DFT results

Within SG4, AlInS2 (C2/c, no. 15) is found to have a volume of 23 Å³ per atom.
CaCu4La (Imm2, no. 44) was studied in GGA-PBEsol, where its volume equals 18 Å³ per atom.
Within PET-OMat-S (machine-learned potential), MoZr5 (C2/m, no. 12) (under biaxial strain of -1.2% in the (001) plane) is found to have a volume of 22 Å³ per atom.
Within GGA-PBEsol, NiPt5Rh2 (I4/mmm, no. 139) is found to have a volume of 14 Å³ per atom.
double half-Heusler InNi2SbTi2 was studied in PBEsol+U, where its volume equals 16 Å³ per atom.
Al2InN4Sc (P-4m2, no. 115) (under biaxial strain of +1.2% in the (100) plane) was studied in r2SCAN meta-GGA, where its volume equals 13 Å³ per atom.
lithium oxide (Fm-3m, no. 225) was studied in rigid-ion Morse (force field), where its volume equals 8 Å³ per atom. Measurements on it find a volume of 8.18 Å³/atom (diffraction).
InPd6Sn (Fm-3m, no. 225) was studied in GAM, where its volume equals 17 Å³ per atom.
ClS2TlZr (P2_1/m, no. 11) was studied in PET-OMat-S (machine-learned potential), where its volume equals 28 Å³ per atom.
AsGeTe2Ti2 (P-4m2, no. 115) was studied in DFT-LDA, where its volume equals 20 Å³ per atom.
Bi2Ni (C2/m, no. 12) was studied in r2SCAN meta-GGA, where its volume equals 24 Å³ per atom.
Within HSE06 hybrid DFT, NbPt2Ru (P4/mmm, no. 123) is found to have a volume of 15 Å³ per atom.
Within MACE-MPA-0 (machine-learned potential), RhSr2Zn (R3m, no. 160) is found to have a volume of 33 Å³ per atom.
Within DFT-LDA, Al2As6GaIn3 (Pmm2, no. 25) is found to have a volume of 25 Å³ per atom.
AlCNbSc2 (P4/mmm, no. 123) was studied in MACE-MPA-0 (machine-learned potential), where its volume equals 17 Å³ per atom.
Ta2Al3Co3 (C222) was studied in EAM (force field) (remark: doubtful: it relaxed to a cell whose proportions differ from the given one's by over 8%), where its volume equals 14 Å³ per atom.